With r2SCAN meta-GGA, we obtain for Ti3VC2Ge2 (P3m1) (remark: doubtful) an EPC constant λ of 0.553. Calculations on Bi6La3SbAs2 (C2/m, #12) (biaxial ε∥ = +1%, (010) plane) with DFT-LDA yield a DOS within ~0.4 eV of EF of 0.568 states/eV per atom. With DFT (PBEsol), we obtain for Rh3Ru5 (Amm2, #38) a computed band gap of 0.00 eV. Measurements on unstrained Al2O3 (corundum, R-3c) find a highest zone-centre phonon of 751 cm⁻¹ (ceramic, Raman backscattering). With DFT (PBEsol), we obtain for θ-Al2O3 (+0.8% strain applied along the [100] axis) (remark: without LO-TO splitting) a highest optical phonon frequency at Γ of 820 cm⁻¹. With HSE06 hybrid DFT, we obtain for Fe2Co (P-3m1) (-1.5% biaxial strain in the (0001) plane) a DOS within ~0.2 eV of EF of 0.251 states/eV per atom, a spin polarisation near the Fermi level of -18.25 %, a largest single-site spin moment (m_max) of 3.173 μ_B, a strain energy of 5.773 meV atom⁻¹ and a mean in-plane stress σ∥ (positive = tensile) of -5.477 GPa. Calculations on Sc2SbTe (P-6m2, #187) with PET-MAD-S 1.6 (machine-learned potential) yield a Voigt–Reuss–Hill shear modulus of 40.79 GPa, a Hill Young's modulus EH of 101.7 GPa, an elastic stiffness c11 of 102.0 GPa, an elastic stiffness c12 of 36.55 GPa, an elastic stiffness c13 of 51.85 GPa and an elastic stiffness c33 of 123.4 GPa. Calculations on WMoNiAl (F-43m) with RPA@r2SCAN (remark: doubtful: a missing or small moment may come from starting with too little spin, or none) yield an E_f of 0.02 eV/atom. Calculations on InRaO6I (P312, #149) with MGGAC yield a CBM effective mass of 0.48 m0. Calculations on BeCN2 (I-4m2, #119) (+2% strain applied along the [001] axis) with PET-OMat-S (machine-learned potential) (remark: without LO-TO splitting) yield a highest optical phonon frequency at Γ of 2114 cm⁻¹. Calculations on SiH3I (Cmc21, #36) (at p = 4 GPa) with LDA (VWN) yield a computed band gap of 2.82 eV. Calculations on CsRb3Se2 (P-4m2) with PET-OMat-S (machine-learned potential) (remark: without LO-TO splitting) yield a highest optical phonon frequency at Γ of 99 cm⁻¹. Calculations on RuLu2LiO6 (P21/c, #14) with HSE06 hybrid DFT yield a total magnetic moment per atom of 0.30 μB per atom.